Calculated properties

With r2SCAN, we obtain for InCsI₂ (P-3m1, no. 164) a mean atomic volume of 50.4 Å³ per atom.

Calculations on V₂ZnCdO₇ (C2, no. 5) with HSE03 yield a calculated energy gap of 3.42 eV.

With rev-vdW-DF2, we obtain for Cd₂SSe (P-4m2, no. 115) a mean atomic volume of 27.7 Å³ per atom.

With PBEsol, we obtain for AlInScN₃ (P3m1, no. 156) (fixed ScGaAlN₃ cell) a frequency of the lowest Γ-point optical mode (negative values denote imaginary frequencies) of 164.1 1/cm, an average electronic part of the relative permittivity of 7.748, an orientationally averaged refractive index in the long-wavelength limit of 2.784 and a n_e − n_o of -0.043.

Calculations on orthorhombic CrVO4 (Cmcm) (+2.4% biaxial strain in the (010) plane, other dimensions held) with PET-OMat-S (machine-learned potential) (remark: not the ground state) yield an E(ε) − E(0) of 11.06 meV atom⁻¹ and a mean biaxial stress (tension positive) of 5.743 GPa.

Experimentally, InAg3 (Pm-3m) has a volume of 17.79 Å³/atom (diffraction). With PET-OMat-S (machine-learned potential), we obtain for InAg₃ (P-3m1, no. 164) a mean atomic volume of 19.4 Å³ per atom.

Calculations on Cu2AsBr (P3m1) (+1.5% uniaxial strain along [11-20]) with r2SCAN yield a calculated energy gap of 0.00 eV.

Calculations on ZrS₃ (P2₁/m, no. 11) ((001) in-plane biaxial strain of -1%) with r²SCAN+D3(BJ) yield an E(ε) − E(0) of 1.990 meV atom⁻¹ and a mean biaxial stress (tension positive) of -1.551 GPa.

Calculations on Ga₂InScO₆ (P3m1, no. 156) with SevenNet-0 (machine-learned potential) yield a ΔE_f of -2.13 eV per atom.

Calculations on Sn₂In₃Pt₃ (Pmm2, no. 25) ((100) in-plane biaxial strain of +1%) with PBE (remark: doubtful: the k-mesh, or the interpolation on it, may be too coarse) yield a length of lattice vector a of 3.001 angstrom, a length of lattice vector b of 8.711 angstrom, a unit-cell edge length c of 7.160 angstrom, a crystal density of 10.36 g/cm³, an avg. NN distance r_NN of 2.802 angstrom and a min. In–1NN distance of 2.789 angstrom.

Calculations on CdI2-type HfS₂ with LDA yield an elastic stiffness coefficient c33 of 50.57 GPa and an elastic stiffness coefficient c44 of 14.63 GPa.

Calculations on Cs₂Se₃ (Cmc2₁, no. 36) with PBE (remark: doubtful: it includes the strain energy of another functional's geometry) yield a ΔE_f of -0.80 eV per atom.